DFT results

crystal; symmetry; system; lab value; functional; remark; calculated electronic band gap [eV]
Pb₃S₂Se; P3̄m1; -; -; DFT (r2SCAN); -; 0.68
InGa₂Al₂P₅; Imm2; -2.4% isotropic strain within the (010) plane; -; hybrid DFT (HSE06); -; 1.80
diamond (C); -; +1.5% isotropic strain within the (001) plane; unstrained C (diamond, Fd-3m): band gap = 5.5 eV (298 K); DFT-PBE; -; 3.67
Al₇As₃PSb₃; P1; at the lattice parameters of Ga₇As₃PSb₃; -; HSE06+D3(BJ); -; 1.88
Ga₈Te₄Se₃S; P3m1; -; -; PBE+D3(BJ); doubtful: the gap is so narrow that the bands may be crossed or inverted; 0.13
alpha-SnO; P4/nmm; -; band gap = 0.7 eV (indirect, optical absorption); rSCAN; -; 0.25
SiO₂; Fddd; ε_[001] = +1.2%, uniaxial; unstrained SiO2 (phase not stated): band gap = 9.0 eV (indirect); HSE06@PBE; -; 7.51
LiI; P63mc; -0.75% biaxial strain in the (0001) plane; LiI (P63mc): optical gap = 6.12 eV (film, exciton spectrum); DFT-PBEsol; -; 4.34
Mg₂Zn₂TeSe₃; Fmm2; +1.5% isotropic strain within the (001) plane; -; HSE06@PBE; -; 2.30
C15 ScAl₂; -; +4.5% (001) biaxial strain, out-of-plane dimension fixed; unstrained ScAl2 (C15 (Cu2Mg type), Fd-3m): band gap = 0 eV (a metal, no gap); WC; -; 0.00
CdZnHf₄O₁₀; Amm2; -; -; HSE06@PBE; -; 5.26
HfSn₂GeO₈; Cmm2; -; -; GW (G0W0 from PBEsol); -; 3.53
Pb₃GeTe₄; Cm; at a pressure of 3 GPa; -; rev-vdW-DF2; -; 0.59
NbPO5; C2/c; -; -; LAK; -; 3.37
Ge₂SbScTe₅; P3m1; +2.4% isotropic strain within the (0001) plane; -; rVV10; -; 0.32
YAlO3; R32; -2% uniaxial strain along [0001]; -; DFT (LDA); -; 3.93